Task: estimate the r²SCAN+rVV10 result for Lu₂SiCl₂ (space group R-3m, No. 166).
Answer: E_f -1.75 eV atom⁻¹

Q: What does DFT-r2SCAN give for LaZnBO₄ (space group I-4, No. 82)?
A: The E_f is -2.66 eV atom⁻¹.

In experiments on LiCaN (Pnma), the formation enthalpy is -217 kJ/mol (powder, high-temperature oxide melt drop solution calorimetry).
Q: What does optB86b-vdW give for LiCaN (space group Pnma, No. 62)?
A: The E_f is -0.80 eV atom⁻¹.

Task: estimate the DFT-r2SCAN result for MoMnGe (space group F-43m, No. 216).
Answer: E_f 0.05 eV atom⁻¹

Q: What does DFT-r2SCAN give for NaLi₆TaO₆ (space group R-3m, No. 166)?
A: The E_f is -2.35 eV atom⁻¹.

Task: estimate the DFT-r2SCAN result for BaGa₃Sn (space group I4mm, No. 107).
Answer: E_f -0.47 eV atom⁻¹

Task: estimate the DFT-r2SCAN result for CaMn₂As₂ (space group P6₃/mmc, No. 194).
Answer: E_f -0.88 eV atom⁻¹

Task: estimate the DFT-HSE06 result for CsLiWO₄ (space group P6₃, No. 173).
Answer: E_f -2.27 eV atom⁻¹

Task: estimate the DFT-PBEsol result for ThIrP (space group P-6m2).
Answer: E_f -1.27 eV atom⁻¹

Task: estimate the DFT-r2SCAN result for Tl2CdSnSe4 (space group I-42m).
Answer: E_f -0.57 eV atom⁻¹

As measured, SnS (Pnma) has a formation enthalpy of -100 kJ/mol (298 K).
Q: What does r²SCAN+rVV10 give for α-SnS?
A: The E_f is -0.52 eV atom⁻¹.

Task: estimate the r²SCAN+rVV10 result for CeHg2O2F4 (space group P-3m1).
Answer: E_f -2.34 eV atom⁻¹